Task: estimate the DFT-PBEsol result for rutile TiO2 ((001) film strained 50% of the way to the lattice of RhO2, space group P42/mnm, the ideal rutile cell's axes a ≤ b) (remark: not checked against measurements).
Answer: unit cell parameter a 4.530 Å, unit-cell dimension b 4.530 Å, cell parameter along the c axis 2.966 Å and volume per formula unit 30.44 Å^3

Q: What does DFT (r2SCAN) give for rock salt GaN with Zn on 12.5% of the cation sites and Hf on 12.5% of the cation sites (stress-free, one quasi-random Ga36Zn6Hf6N48 cell) (remark: not checked against measurements)?
A: The a lattice parameter is 4.291 Å.

Task: estimate the DFT (r2SCAN) result for β-WB [Cmcm].
Answer: unit-cell parameter a 3.1614 Å, unit cell dimension b 8.4582 Å and unit-cell edge length c 3.0951 Å
In experiments on WB (Cmcm), a = 3.135, b = 8.454, c = 3.066 Å (on the paper's own axes).

Task: estimate the RPBE result for B2 TiRe.
Answer: unit-cell parameter a 3.1356 Å
In the lab, it shows a = 3.118 Å (diffraction).

Task: estimate the DFT-PBEsol result for wurtzite-structure Al0.67Sc0.33N with 8.33% of its cation sites occupied by Y ((0001) layer biaxially strained by +2%, one Al28Sc16Y4N48 quasirandom cell, no configurational averaging) (remark: not checked against measurements).
Answer: a lattice parameter 3.400 Å and unit-cell edge c 4.821 Å

Q: What does r2SCAN+rVV10 give for wurtzite AlN with Ca on 16.7% of the cation sites and Zr on 16.7% of the cation sites ((0001) film at +2% biaxial strain, one quasi-random Al32Ca8Zr8N48 cell) (remark: not checked against measurements)?
A: The a lattice parameter is 3.372 Å and the unit-cell edge c is 5.035 Å.

Task: estimate the DFT-PBEsol result for wurtzite-structure Al0.67Sc0.33N with 8.33% of its cation sites occupied by Ga (cell and ions relaxed to zero stress, single Al28Sc16Ga4N48 SQS cell).
Answer: a lattice parameter 3.271 Å and unit-cell edge c 5.007 Å

Q: What does DFT (r2SCAN) give for wurtzite AlN with Zn on 25% of the cation sites and Hf on 25% of the cation sites (stress-free, one quasi-random Al24Zn12Hf12N48 cell) (remark: not checked against measurements)?
A: The a lattice parameter is 3.281 Å and the unit-cell edge c is 5.076 Å.

Q: What does r2SCAN+rVV10 give for wurtzite GaN with Zn on 16.7% of the cation sites and Zr on 16.7% of the cation sites (stress-free, one quasi-random Ga32Zn8Zr8N48 cell) (remark: not checked against measurements)?
A: The a lattice parameter is 3.267 Å and the unit-cell edge c is 5.213 Å.

Q: What does DFT (LDA) give for rutile TiO2 with 1 Ti replaced by Hf in a supercell of 8 formula units (P-1 film in (101) orientation, in-plane lattice locked to IrO2, ideal rutile coordinate system) (remark: not checked against measurements; for one orientation of the dopants)?
A: The unit cell parameter a is 4.618 Å, the unit-cell dimension b is 4.440 Å, the cell parameter along the c axis is 2.967 Å, the volume per formula unit is 30.41 Å^3 and the largest deviation of α, β or γ from 90° is 1.2 degrees.

Task: estimate the r2SCAN+rVV10 result for AlN with 16.7% cation-site In doping in the layered-hexagonal (h-BN-type) phase, layers held planar (epitaxially strained to the (0001) plane of the wurtzite phase at +3% biaxial strain, single Al40In8N48 SQS) (remark: not checked against measurements).
Answer: a lattice parameter 3.267 Å and unit-cell edge c 4.464 Å

Task: estimate the hybrid DFT (HSE06) result for wurtzite AlN with Er on 50% of the cation sites (stress-free, one quasi-random Al24Er24N48 cell) (remark: not checked against measurements).
Answer: a lattice parameter 3.496 Å and unit-cell edge c 5.143 Å